Simulation summary

SnHfSe4 [P2/m, #10] was studied in r2SCAN, where its calculated energy band gap equals 0.00 eV. In the lab, GeO2 (rutile, P42/mnm) shows a band gap of 4.6 eV (single crystal, spectroscopic ellipsometry). β-quartz germanium dioxide [P6_222, #180] was studied in PBE, where its calculated energy band gap equals 2.83 eV.